Simulation summary

2H-CuGaO2 (P63/mmc); GGA-PBEsol; average electron effective mass: 0.47 m₀
CrAg3Te4 (P-43m, no. 215), same cell size and shape as CrAg3Se4; HSE; maximum local spin moment: 3.284 μB
Mn4P2O9 (Pnma, no. 62); MACE-MPA-0 (machine-learned potential); bulk modulus B0: 74 GPa
alpha-GeSe (Pnma), +1.5% uniaxial strain along [010]; r2SCAN+rVV10; unit-cell parameter a: 11.00 Å; b lattice parameter: 3.861 Å; lattice parameter c: 4.471 Å; ρ_calc: 5.302 g cm⁻³; nearest-neighbor distance averaged over all atoms: 2.551 Å; shortest Se nearest-neighbour distance: 2.551 Å [lab value: GeSe (orthorhombic Pnma): a = 10.828, b = 3.834, c = 4.382 Å (300 K, Pnma setting, powder XRD, on the paper's own axes); unstrained GeSe (Pnma): density = 5.6 g/cm³]